First-principles data

SnMoTa3P3 (space group Amm2) was studied in r²SCAN, where its density equals 10.48 g/cm³, its mean distance to the nearest neighbour equals 2.538 Å, its lattice constant a equals 3.320 Å, its lattice constant b equals 6.813 Å, its lattice constant c equals 11.91 Å and its mean distance from the Sn site to its 6 nearest neighbours equals 2.735 Å. Within r²SCAN, Ba2MgTe2I2 (space group I4/mmm) (remark: without LO-TO splitting) is found to have a highest zone-center phonon frequency of 249 cm⁻¹. Within HSE, Sc2CuO (space group R3m) is found to have a density of states within about 0.2 eV of the Fermi level of 0.509 states/eV per atom and a mean Fermi velocity of 2.927 10⁵ m/s. Mo2SSeTe2 (space group R3m) was studied in rVV10, where its formation energy equals -0.4 eV per atom. CdAg2GeS3Se (space group Cm) was studied in BEEF-vdW, where its formation energy equals -0.4 eV per atom. PbB2HfO6 (space group R-3) was studied in GGA-PBEsol, where its bulk modulus equals 114 GPa. HfTiZn2 (space group P4mm) (on the lattice of HfTiAg2) was studied in r²SCAN (remark: doubtful: differences from other cells or methods may come from unequal k-meshes, smearings or other settings; without LO-TO splitting), where its highest zone-center phonon frequency equals 230 cm⁻¹. ordered BaSe0.5S0.5 (space group P4/mmm) was studied in GGA-PBEsol, where its volume equals 33 Å³ per atom. ordered W0.75Mo0.25O2 (space group Pmm2) was studied in HSE06+D3(BJ), where its mean electron effective mass equals 0.54 electron masses. Within mTASK, InZnCsBr6 (space group P312) (remark: doubtful) is found to have a hole mass (harmonic mean over directions) of 2.501 m_e. Within MS2, HfSrP2 (space group R-3m) is found to have a volume of 23 Å³ per atom. ZnRh2Ge (space group P4/mmm) was studied in MACE-MPA-0 (machine-learned potential), where its elastic constant C44 equals 54.13 GPa, its Poisson's ratio (Hill average) equals 0.358, its longitudinal speed of sound in a polycrystal equals 4.919 km/s, its transverse speed of sound in a polycrystal equals 2.313 km/s and its elastic Debye temperature equals 322.6 K. Hf3TiP4 (space group P3m1) (at 7.5 GPa) was studied in MACE-MPA-0 (machine-learned potential), where its lowest optical phonon at the zone centre (negative if imaginary) equals 83.56 cm⁻¹. Within rVV10, Pt2SnSe6 (space group P-3m1) (+1.5% biaxial strain in the (0001) plane) is found to have a density of states within about 0.2 eV of the Fermi level of 0.211 states/eV per atom, an energy relative to the unstrained cell of 4.300 meV/atom and a mean in-plane stress, positive in tension of 1.907 GPa. Within r²SCAN, rhombohedral lanthanum aluminium oxide (space group R-3c) (+2.4% uniaxial strain along [1-100]) is found to have a lowest optical phonon at the zone centre (negative if imaginary) of 46.63 cm⁻¹, a mean lattice thermal conductivity at 300 K of 9.642 W/(m K), a lattice thermal conductivity across the c axis at 300 K of 9.183 W/(m K), a lattice thermal conductivity along the c axis at 300 K of 10.56 W/(m K) and a mean lattice thermal conductivity at 300 K with a single isotope of each element of 9.649 W/(m K). Experiment gives unstrained LaAlO3 (R-3c) a thermal conductivity of 9 W/(m K) (295 K) and a thermal conductivity of 11.5 W/(m K) (295 K, dc heated bar). ZrCdCs2O4 (space group I-4) was studied in LDA, where its shear modulus (Hill average) equals 13.25 GPa, its Young's modulus (Hill average) equals 36.42 GPa, its elastic constant C11 equals 98.22 GPa, its elastic constant C12 equals 38.66 GPa and its elastic constant C13 equals 44.03 GPa.